Computed values

Compound & Symmetry & System & Method & Remark & Result & observed \\
\hline
Si–NH–Si dimer capped with H$_{3}$C on the left and H on the right and strained by +0.5% & - & - & r²SCAN ΔSCF with a full core hole & - & Si 2p shift of the right atom 0.85 eV & - \\
BaNiPb$_{3}$ & No. 107 & - & r²SCAN+rVV10 & - & volume 27.6 Å³/atom & - \\
Tb3CuSnS7 & P63 & (10-10) surface & r²SCAN & - & surface energy 0.59 J/m2 & - \\
GaAs doped to 10^18.2 cm⁻³ with zinc, grown at 640 °C in 10^−1 bar of hydrogen with the anion chemical potential a fraction 0.4 of the way from the anion-poor to the anion-rich limit, and subsequently annealed at 475 °C & - & - & HSE (33% exact exchange) defect energies in mass action & in holes, at the solubility limit & log10 of the doping limit per cm³ 19.50 & - \\
ThPt & No. 221 & (221) face & GGA-PBE & perhaps lowered by a distortion & surface energy 0.97 J/m2 & - \\
RbIrGe & Cmcm & (010) surface & r²SCAN & - & surface energy 0.05 J/m2 & - \\
ScVO4 & Cmcm & - & r²SCAN+rVV10 & - & volume 12.8 Å³/atom & ScVO4 (I41/amd): volume 11.72 Å³/atom (diffraction) \\
cadmium dichloride (CdCl$_{2}$) & No. 122 & - & a hybrid's calculation of manganese's light (HSE06 ΔSCF on r²SCAN+U's structure, scaled to measurement) & - & energy of Mn²⁺'s emission 2.27 eV & - \\
CoAlO$_{3}$ & No. 148 & - & r²SCAN & - & volume 8.5 Å³/atom & - \\
NiZr2S4 & P-3m1 & - & r²SCAN & - & theoretical band gap 0.00 eV & - \\
Ni$_{3}$B$_{12}$S$_{8}$ & No. 166 & (10-11) face, spin-restricted & r²SCAN & may be polar & surface energy 0.82 J/m2 & - \\
Ge3Si2Te5 & Cm & - & r²SCAN & - & volume 26.9 Å³/atom & - \\
SrLa$_{2}$Au$_{3}$Si$_{3}$ & No. 187 & (0001) face & GGA-PBE & - & surface energy 0.89 J/m2 & - \\
Sb solute in Cu under −1.5 GPa at T = 360 °C & - & - & our DFT code (LDA) & positive pressure is hydrostatic tension & solute-vacancy binding energy 0.608 eV; attempt frequency 3.57 THz; activation energy of the solute's diffusion 1.73 eV; log10 of the solute's D in cm²/s -15.82 & - \\
Cu$_{2}$SnCl$_{4}$ & No. 97 & - & r²SCAN+rVV10 & - & magnetic moment 0.00 μB/atom & - \\
LiSbTeO$_{6}$ & No. 149 & - & HSE & - & theoretical least direct gap 4.18 eV & - \\
NV⁻ center in diamond with Ge at the cap site under (−1.4, +0.4, +1)% strain & - & - & r²SCAN energies of spin-polarised determinants & - & zero-spin state above the triplet 0.19 eV & - \\
CdAl2SiSe6 & C2 & - & r²SCAN+rVV10 & - & volume 25.3 Å³/atom & - \\
400 °C-annealed GaAs with an AlAs content of 30% and zinc doping of 10^18.5 cm⁻³ (growth conditions: 850 °C, anion share 0.6, 10^−1 bar hydrogen) & - & - & VASP (PBEsol with hybrid band edges) & - & log10 of the holes per cm³ 18.28; log10 of the compensating charge per cm³ 15.46; log10 of the solubility per cm³ 19.90; supersaturation -0.592 eV & - \\
TaC electrode on a bilayer dielectric of 2.3-nm-thick HfO$_{2}$ and 0.5-nm-thick SiO$_{2}$ with 3 nitrogen atom(s) in the oxygen plane and 3 ruthenium atom(s) in the contact plane & - & - & drift-diffusion with the PBEsol/HSE06 barrier & - & threshold voltage 0.275 V & - \\
CsRu2As2 & I4/mmm & - & r²SCAN+rVV10 & - & formation energy -0.48 eV/atom & - \\
hexagonal InGaO$_{3}$ & - & - & HSE & - & formation energy -1.79 eV/atom & - \\
zinc in GaN & - & - & VASP (PBE) & - & level above the valence edge 0.2898 eV; barrier to hole capture 0.208 eV; log10 of the hole capture coefficient -6.48 cm³/s; DLTS peak temperature 142 K & - \\
CsLiZr2S4 & R-3m & (0001) surface, another cut & GGA-PBE & - & surface energy 0.69 J/m2 & - \\